DFT results

## (100) CaGeN2 surface (Pna21, no. 33)
r2SCAN results
ionization potential: 3.80 eV

## (001) DyBi2O4I surface (P4/mmm, no. 123)
r2SCAN results
remark: 4f levels left out
ionization potential: 6.78 eV

## (112) MgZnO2 surface (P-4m2, no. 115)
r2SCAN results
ionization potential: 5.80 eV

## tetragonal scheelite BiVO4 (I41/a), (101) surface
r2SCAN results
ionization potential: 6.29 eV

## (010) PtGeSe surface (Pca21, no. 29)
r2SCAN results
ionization potential: 5.61 eV

## (01-12) MgSiF6 surface (R-3, no. 148)
r2SCAN results
ionization potential: 10.12 eV

## Al6TeO12 (R-3), (0001) surface
r2SCAN results
ionization potential: 7.15 eV

## (010) BeSiP2 surface (Pmc21, no. 26)
r2SCAN results
ionization potential: 5.40 eV

## (120) ZnSnP2 surface (Pna21, no. 33)
r2SCAN results
ionization potential: 5.20 eV
measured: ZnSnP2 (I-42d): ionisation energy 5.2 eV

## (110) brownmillerite Sr2Fe2O5 surface (Ima2, no. 46)
r2SCAN results
ionization potential: 3.77 eV

## (112) CuBSe2 surface (P-4m2, no. 115)
r2SCAN results
ionization potential: 4.95 eV

## (110) Be2SiO4 surface (I-42d, no. 122)
r2SCAN results
ionization potential: 8.90 eV